According to PBE+U, rhombohedral Ca3MnPtO6 (R-3c, no. 167) has a unit cell dimension a of 9.326 angstrom and a unit-cell edge length c of 11.14 angstrom.
According to PBEsol, trigonal GeSi3C3Sn (P3m1, no. 156) has a unit cell dimension a of 3.350 angstrom, a unit-cell edge length c of 11.46 angstrom, a calculated density of 4.646 g/cm3, a mean nearest-neighbour distance of 1.962 angstrom, a shortest Ge–neighbor distance in the first coordination shell of 2.288 angstrom and a distance from germanium to the furthest atom in its first coordination sphere of 2.288 angstrom.
At the PBE level, cubic SrZrO3 (at 5 GPa) shows a unit cell dimension a of 4.123 angstrom, a calculated density of 5.375 g/cm3, a mean nearest-neighbour distance of 2.232 angstrom and an average distance from the Zr site to its 6 nearest neighbors of 2.061 angstrom. Experimentally, SrZrO3 (cubic perovskite, Pm-3m) at ambient pressure has a = 4.154 Å. Experimentally, SrZrO3 (cubic, Pm-3m) at ambient pressure has a density of 5.48 g/cm³ (theoretical density).
According to rev-vdW-DF2, orthorhombic SSeI4 (Cmmm, no. 65) (at 1 GPa) has a unit cell dimension a of 10.68 angstrom, a length of lattice vector b of 10.78 angstrom, a unit-cell edge length c of 3.785 angstrom, a calculated density of 4.715 g/cm3, a mean nearest-neighbour distance of 2.765 angstrom and a shortest I–neighbor distance in the first coordination shell of 2.721 angstrom.
At the PBE+U level, monoclinic CrSn7Ge2O20 (C2/m, no. 12) shows a unit cell dimension a of 14.27 angstrom, a length of lattice vector b of 6.661 angstrom, a unit-cell edge length c of 7.421 angstrom and a β (conventional cell) of 92.60 °.
According to PBE+U, SrTbMn4O7 (Cc) has a unit cell dimension a of 6.382 angstrom, a length of lattice vector b of 11.19 angstrom, a unit-cell edge length c of 10.46 angstrom and a β (conventional cell) of 91.30 °.
At the PBEsol level, Au2AlSn (P-6m2) shows a unit cell dimension a of 4.087 angstrom, a unit-cell edge length c of 5.630 angstrom, a calculated density of 11.00 g/cm3 and a mean nearest-neighbour distance of 2.721 angstrom.
According to PBEsol, orthorhombic Cd2SSe (Pmc21, no. 26) has a unit cell dimension a of 4.218 angstrom, a length of lattice vector b of 7.304 angstrom, a unit-cell edge length c of 6.876 angstrom, a calculated density of 5.266 g/cm3 and a mean nearest-neighbour distance of 2.555 angstrom.
At the PBEsol level, α-Li3Sb (at 1.5 GPa) shows a unit cell dimension a of 4.576 angstrom, a unit-cell edge length c of 8.117 angstrom, a calculated density of 3.217 g/cm3, a mean nearest-neighbour distance of 2.636 angstrom, a shortest Li–neighbor distance in the first coordination shell of 2.629 angstrom and a distance from lithium to the furthest atom in its first coordination sphere of 3.004 angstrom. In experiments on Li3Sb (α, Na3As type, P63/mmc) at ambient pressure, the density is 2.98 g/cm³ (X-ray density). In experiments on Li3Sb (α, hexagonal, P63/mmc) at ambient pressure, a = 4.701 Å.
At the r2SCAN level, tetragonal Au2ZnSiS4 (I-42m, no. 121) (at 2 GPa) shows a unit cell dimension a of 5.236 angstrom, a unit-cell edge length c of 11.65 angstrom, a calculated density of 6.403 g/cm3, a mean nearest-neighbour distance of 2.250 angstrom, a shortest Zn–neighbor distance in the first coordination shell of 2.337 angstrom and a distance from zinc to the furthest atom in its first coordination sphere of 2.337 angstrom.
At the PBE level, hexagonal ScInO3 (P63/mmc, no. 194) shows a unit cell dimension a of 3.460 angstrom, a unit-cell edge length c of 12.71 angstrom, a calculated density of 5.238 g/cm3 and a mean nearest-neighbour distance of 2.102 angstrom.
At the PBE level, trigonal InGaPSb (P3m1, no. 156) (+0.8% biaxial strain in the (0001) plane) shows a unit cell dimension a of 4.308 angstrom, a unit-cell edge length c of 7.142 angstrom, a calculated density of 4.880 g/cm3, a mean nearest-neighbour distance of 2.604 angstrom, a shortest P–neighbor distance in the first coordination shell of 2.569 angstrom and a distance from phosphorus to the furthest atom in its first coordination sphere of 2.577 angstrom.
According to PBE+D3(BJ), monoclinic InVP2I2 (Pm, no. 6) has a unit cell dimension a of 5.920 angstrom, a length of lattice vector b of 3.760 angstrom, a unit-cell edge length c of 6.701 angstrom, a calculated density of 5.362 g/cm3, a mean nearest-neighbour distance of 2.554 angstrom and a β (conventional cell) of 91.03 °.
At the PBEsol level, orthorhombic Fe2CoPt (Cmcm, no. 63) shows a unit cell dimension a of 5.697 angstrom, a length of lattice vector b of 8.410 angstrom, a unit-cell edge length c of 4.072 angstrom, a calculated density of 12.45 g/cm3, a mean nearest-neighbour distance of 2.430 angstrom and a shortest Pt–neighbor distance in the first coordination shell of 2.535 angstrom.
At the PBE level, TaNbP2 (Imm2) (+2% biaxial strain in the (001) plane) shows a unit cell dimension a of 3.398 angstrom, a length of lattice vector b of 3.413 angstrom, a unit-cell edge length c of 11.22 angstrom, a calculated density of 8.569 g/cm3, a mean nearest-neighbour distance of 2.546 angstrom and a shortest Ta–neighbor distance in the first coordination shell of 2.546 angstrom.
At the PBEsol level, orthorhombic HfSnO4 (Cmmm, no. 65) (at 5 GPa) shows a unit cell dimension a of 6.710 angstrom, a length of lattice vector b of 6.764 angstrom, a unit-cell edge length c of 3.180 angstrom, a calculated density of 8.311 g/cm3, a mean nearest-neighbour distance of 2.054 angstrom and a shortest Hf–neighbor distance in the first coordination shell of 2.057 angstrom.
At the PBEsol level, trigonal TaNbCN (P3m1, no. 156) (at 2.5 GPa) shows a unit cell dimension a of 3.000 angstrom, a unit-cell edge length c of 5.429 angstrom, a calculated density of 11.76 g/cm3, a mean nearest-neighbour distance of 2.192 angstrom, a shortest C–neighbor distance in the first coordination shell of 2.185 angstrom and a distance from carbon to the furthest atom in its first coordination sphere of 2.185 angstrom.
According to PBE, CuPt-ordered Ga2PAs (R3m, no. 160) (-1.5% uniaxial strain along [0001]) has a unit cell dimension a of 3.988 angstrom, a unit-cell edge length c of 19.20 angstrom, a calculated density of 4.622 g/cm3, a mean nearest-neighbour distance of 2.400 angstrom, a shortest P–neighbor distance in the first coordination shell of 2.366 angstrom and a distance from phosphorus to the furthest atom in its first coordination sphere of 2.416 angstrom.
According to PBEsol, orthorhombic FeCoNi2 (Pmm2, no. 25) (+1.6% biaxial strain in the (010) plane) has a unit cell dimension a of 3.529 angstrom, a length of lattice vector b of 3.440 angstrom, a unit-cell edge length c of 10.59 angstrom, a calculated density of 8.995 g/cm3, a mean nearest-neighbour distance of 2.455 angstrom and a shortest Co–neighbor distance in the first coordination shell of 2.446 angstrom.
At the PBEsol level, BaLaCo2O6 (P4/mmm) shows a unit cell dimension a of 3.850 angstrom, a unit-cell edge length c of 7.566 angstrom, a calculated density of 7.257 g/cm3, a mean nearest-neighbour distance of 2.059 angstrom, a shortest Ba–neighbor distance in the first coordination shell of 2.722 angstrom and a distance from barium to the furthest atom in its first coordination sphere of 2.800 angstrom. In the lab, it shows a = 3.9, c = 7.716 Å (X-ray powder diffraction).
At the r2SCAN level, monoclinic In4N2PSb (Cm, no. 8) (+1% biaxial strain in the (001) plane) shows a unit cell dimension a of 13.70 angstrom, a length of lattice vector b of 3.855 angstrom, a unit-cell edge length c of 6.868 angstrom, a calculated density of 5.936 g/cm3, a mean nearest-neighbour distance of 2.310 angstrom and a shortest Sb–neighbor distance in the first coordination shell of 2.713 angstrom.
According to PBE, cubic PbLi2Sn (Fm-3m, no. 225) has a unit cell dimension a of 7.021 angstrom, a calculated density of 6.522 g/cm3, a mean nearest-neighbour distance of 3.040 angstrom, a shortest Li–neighbor distance in the first coordination shell of 3.040 angstrom and a distance from lithium to the furthest atom in its first coordination sphere of 3.040 angstrom.
According to PBE, Zr3Ti2O10 (I4/mmm) (at 3 GPa) has a unit cell dimension a of 3.530 angstrom, a unit-cell edge length c of 24.98 angstrom, a calculated density of 5.647 g/cm3, a mean nearest-neighbour distance of 2.149 angstrom, a shortest Zr–neighbor distance in the first coordination shell of 2.182 angstrom and a distance from zirconium to the furthest atom in its first coordination sphere of 2.184 angstrom.
According to PBE, cubic Ge5SiN8 (F-43m, no. 216) (+2% biaxial strain in the (111) plane) has a unit cell dimension a of 8.319 angstrom, a calculated density of 5.808 g/cm3, a mean nearest-neighbour distance of 1.919 angstrom, a shortest N–neighbor distance in the first coordination shell of 1.825 angstrom, a distance from nitrogen to the furthest atom in its first coordination sphere of 2.055 angstrom and an out-of-plane strain ε_⊥ for the (111) orientation of -0.547 %.